DFT results

* CaNi₂Zn₃ in P6/mmm, No. 191: r2SCAN V/N 15.4 Å^3/atom
* La₈P₄S₃ in C2/m, No. 12: r2SCAN+rVV10 V/N 28.1 Å^3/atom
* rhombohedral lanthanum gallium oxide in R3̄c, No. 167: HSE06 V/N 11.8 Å^3/atom; vs experiment: volume 11.91 Å³/atom (diffraction)
* ordered Sn₀.₅Ge₀.₅O₂ in Cmmm, No. 65: r2SCAN V/N 10.7 Å^3/atom
* pyrite iridium(IV) oxide: r2SCAN V/N 9.7 Å^3/atom; vs experiment: IrO2 (P42/mnm): volume 10.68 Å³/atom (diffraction)
* Ta2Si in Pnma: r2SCAN V/N 16.2 Å^3/atom
* ordered CdTe₀.₂₅Se₀.₇₅ in P4̄3m, No. 215: r2SCAN+rVV10 V/N 29.9 Å^3/atom
* CaIn2O4 in Pnma: HSE06 V/N 12.6 Å^3/atom
* Lu2CCl2 in R-3m: HSE06+D3 V/N 19.7 Å^3/atom
* lanthanum orthotantalate (LaTaO₄) in Pbca, No. 61: HSEsol V/N 13.5 Å^3/atom; vs experiment: volume 13.66 Å³/atom (diffraction)
* Ag2InGaO4 in P2/m: HSE06 V/N 13.4 Å^3/atom
* KNa₂NiO₂ in I4/mmm, No. 139: r2SCAN V/N 16.2 Å^3/atom